Computed values

La3WO7 (P21/m) was studied in r²SCAN+U, where its maximum local magnetic moment equals 0.41 μ_B, its volume magnetization μ0M equals 0.00 T and its E(lowest non-FM order) − E(FM) equals -48 meV per magnetic atom.

Within DFT-r2SCAN, Pb15Zr16TaO48 (P1) is found to have a maximum local magnetic moment of 0.79 μ_B, a volume magnetization μ0M of 0.00 T and an E(lowest non-FM order) − E(FM) of -1 meV per magnetic atom.

Within DFT-r2SCAN, UZrC2 (R-3m) is found to have a maximum local magnetic moment of 0.84 μ_B, a volume magnetization μ0M of 0.00 T, a spin polarization ratio at the Fermi energy (absolute value) of 0.00 % and an E(lowest non-FM order) − E(FM) of -21 meV per magnetic atom.

orthorhombic bismuth chromite was studied in DFT-HSE06, where its maximum local magnetic moment equals 2.43 μ_B, its volume magnetization μ0M equals 0.00 T and its E(lowest non-FM order) − E(FM) equals -33 meV per magnetic atom. In experiments on BiCrO3 (C2/c), the saturation moment per atom is 0.01 μB (in a saturating field, approximate weak net moment of antiferromagnet, below 120 K). In experiments on BiCrO3 (monoclinic distorted perovskite, C2/c), the ordered moment is 2.55 μB (powder, for Cr, neutron diffraction).

Within DFT-r2SCAN, YNb2O6 (C2/m) is found to have a maximum local magnetic moment of 0.21 μ_B, a volume magnetization μ0M of 0.00 T, a spin polarization ratio at the Fermi energy (absolute value) of 0.00 % and an E(lowest non-FM order) − E(FM) of -5 meV per magnetic atom.

Cu3Ni4HfV16O48 (C2) was studied in DFT-HSE06 (remark: the magnetic order is undecided), where its maximum local magnetic moment equals 1.73 μ_B, its volume magnetization μ0M equals 0.11 T and its E(lowest non-FM order) − E(FM) equals 0.0 meV per magnetic atom.

Fe3GaN (R-3m) was studied in DFT-r2SCAN, where its maximum local magnetic moment equals 2.22 μ_B, its volume magnetization μ0M equals 0.00 T, its spin polarization ratio at the Fermi energy (absolute value) equals 0.00 % and its E(lowest non-FM order) − E(FM) equals -14 meV per magnetic atom.

Within DFT-r2SCAN, Mn6ZnGaN2 (P4/mmm) is found to have a maximum local magnetic moment of 3.16 μ_B, a volume magnetization μ0M of 0.00 T, a spin polarization ratio at the Fermi energy (absolute value) of 16 % and an E(lowest non-FM order) − E(FM) of -71 meV per magnetic atom.

Fe2Si (P-3m1) was studied in DFT-r2SCAN, where its maximum local magnetic moment equals 2.83 μ_B, its volume magnetization μ0M equals 0.00 T, its spin polarization ratio at the Fermi energy (absolute value) equals 0.00 % and its E(lowest non-FM order) − E(FM) equals -27 meV per magnetic atom.

Within DFT-r2SCAN, Sr23Ca8AgO32 (P4/mmm) is found to have a maximum local magnetic moment of 0.28 μ_B, a volume magnetization μ0M of 0.01 T, a spin polarization ratio at the Fermi energy (absolute value) of 100 % and an E(lowest non-FM order) − E(FM) of 14 meV per magnetic atom.

V3W3B8 (Pmm2) was studied in DFT-r2SCAN (remark: the magnetic order is undecided), where its maximum local magnetic moment equals 0.34 μ_B, its volume magnetization μ0M equals 0.00 T, its spin polarization ratio at the Fermi energy (absolute value) equals 0.00 % and its E(lowest non-FM order) − E(FM) equals -3 meV per magnetic atom.

Gd2Ti2O7 (gadolinium titanate) (Fd-3m) was studied in DFT-HSE06, where its maximum local magnetic moment equals 6.83 μ_B, its volume magnetization μ0M equals 0.00 T and its E(lowest non-FM order) − E(FM) equals -2 meV per magnetic atom. When it is measured, the ordered moment is 7 μB (pyrochlore, polycrystal, for Gd, 0.8 K, on the ordered three quarters of Gd spins, intermediate phase, 160Gd-enriched, polarised neutron diffraction).

Within DFT-r2SCAN, La2Fe2Ge2N (C2/m) is found to have a maximum local magnetic moment of 2.45 μ_B, a volume magnetization μ0M of 0.00 T, a spin polarization ratio at the Fermi energy (absolute value) of 0.00 % and an E(lowest non-FM order) − E(FM) of -136 meV per magnetic atom.

hübnerite (manganese tungstate) was studied in DFT-r2SCAN, where its maximum local magnetic moment equals 4.08 μ_B, its volume magnetization μ0M equals 0.00 T and its E(lowest non-FM order) − E(FM) equals -22 meV per magnetic atom. Measurements on MnWO4 (P2/c) find an ordered moment of 4.5 μB (wolframite, monoclinic P2/c, for Mn, 9 K, neutron diffraction).

Within r²SCAN+rVV10, AgVAs2Se6 (P1) (remark: the magnetic order is undecided) is found to have a maximum local magnetic moment of 1.79 μ_B, a volume magnetization μ0M of 0.10 T and an E(lowest non-FM order) − E(FM) of 2 meV per magnetic atom.

Within r²SCAN+U+rVV10, Ni3O(OH)4 (P-3m1) (remark: the magnetic order is undecided) is found to have a maximum local magnetic moment of 1.71 μ_B, a volume magnetization μ0M of 0.00 T and an E(lowest non-FM order) − E(FM) of -35 meV per magnetic atom.

Y16Bi15CuO48 (P1) was studied in DFT-r2SCAN (remark: the magnetic order is undecided), where its maximum local magnetic moment equals 0.83 μ_B, its volume magnetization μ0M equals 0.02 T and its E(lowest non-FM order) − E(FM) equals 0.0 meV per magnetic atom.

Within r²SCAN+U, La3Cu28ScO48 (R3) is found to have a maximum local magnetic moment of 0.85 μ_B and a volume magnetization μ0M of 0.00 T.

Within DFT-r2SCAN, Fe5Ni2 (I4/mmm) is found to have a maximum local magnetic moment of 2.90 μ_B, a volume magnetization μ0M of 2.21 T, a spin polarization ratio at the Fermi energy (absolute value) of 57 % and an E(lowest non-FM order) − E(FM) of 35 meV per magnetic atom.

Within DFT-r2SCAN, MnNi2 (P4/mmm) is found to have a maximum local magnetic moment of 3.57 μ_B, a volume magnetization μ0M of 0.99 T, a spin polarization ratio at the Fermi energy (absolute value) of 25 % and an E(lowest non-FM order) − E(FM) of -60 meV per magnetic atom.

CuFeSe2 (P-42m) was studied in DFT-r2SCAN, where its maximum local magnetic moment equals 3.38 μ_B, its volume magnetization μ0M equals 0.00 T and its E(lowest non-FM order) − E(FM) equals -418 meV per magnetic atom.

K2MnO3 (Cmcm) was studied in DFT-r2SCAN, where its maximum local magnetic moment equals 2.27 μ_B, its volume magnetization μ0M equals 0.00 T and its E(lowest non-FM order) − E(FM) equals -21 meV per magnetic atom.

La2Sb (I4/mmm) was studied in r²SCAN+rVV10 (remark: the magnetic order is undecided), where its maximum local magnetic moment equals 0.20 μ_B, its volume magnetization μ0M equals 0.10 T, its spin polarization ratio at the Fermi energy (absolute value) equals 12 % and its E(lowest non-FM order) − E(FM) equals 3 meV per magnetic atom.

TbMgCo4 (F-43m) was studied in DFT-r2SCAN (remark: 4f moments left out), where its maximum local magnetic moment equals 1.72 μ_B, its volume magnetization μ0M equals 0.75 T, its spin polarization ratio at the Fermi energy (absolute value) equals 65 % and its E(lowest non-FM order) − E(FM) equals 58 meV per magnetic atom. In the lab, it shows a saturation moment per atom of 0.4667 μB (powder, 10 K, saturation magnetization).

Within r²SCAN+rVV10, Ni2Se (Cmcm) (remark: the magnetic order is undecided) is found to have a maximum local magnetic moment of 0.55 μ_B, a volume magnetization μ0M of 0.00 T, a spin polarization ratio at the Fermi energy (absolute value) of 0.00 % and an E(lowest non-FM order) − E(FM) of -1 meV per magnetic atom.

Ba3CdO (I4/mcm) was studied in r²SCAN+rVV10, where its maximum local magnetic moment equals 0.26 μ_B, its volume magnetization μ0M equals 0.00 T, its spin polarization ratio at the Fermi energy (absolute value) equals 0.00 % and its E(lowest non-FM order) − E(FM) equals -28 meV per magnetic atom.

Ba3Tc2O8 (R-3m) was studied in DFT-r2SCAN, where its maximum local magnetic moment equals 0.87 μ_B, its volume magnetization μ0M equals 0.00 T and its E(lowest non-FM order) − E(FM) equals -6 meV per magnetic atom.

Within DFT-r2SCAN, A15 V3Pd (Pm-3n) is found to have a maximum local magnetic moment of 0.91 μ_B, a volume magnetization μ0M of 0.00 T, a spin polarization ratio at the Fermi energy (absolute value) of 0.00 % and an E(lowest non-FM order) − E(FM) of -37 meV per magnetic atom.

Within r²SCAN+U, CaW3O9 (P21/m) is found to have a maximum local magnetic moment of 0.68 μ_B, a volume magnetization μ0M of 0.14 T, a spin polarization ratio at the Fermi energy (absolute value) of 97 % and an E(lowest non-FM order) − E(FM) of 9 meV per magnetic atom.

Within DFT-r2SCAN, mullite-type YMn2O5 is found to have a maximum local magnetic moment of 3.15 μ_B, a volume magnetization μ0M of 0.00 T and an E(lowest non-FM order) − E(FM) of -31 meV per magnetic atom. In the lab, YMn2O5 (phase not stated) shows an ordered moment of 3.25 μB (for Mn, 4.2 K, Mn3+ site, helical order, neutron diffraction).

Within DFT-r2SCAN, PdAl35N36 (P3m1) is found to have a maximum local magnetic moment of 1.10 μ_B, a volume magnetization μ0M of 0.00 T and an E(lowest non-FM order) − E(FM) of -13 meV per magnetic atom.

Hf7Ru(P2O7)8 (P1) was studied in DFT-r2SCAN (remark: the magnetic order is undecided), where its maximum local magnetic moment equals 1.15 μ_B, its volume magnetization μ0M equals 0.02 T and its E(lowest non-FM order) − E(FM) equals 0.0 meV per magnetic atom.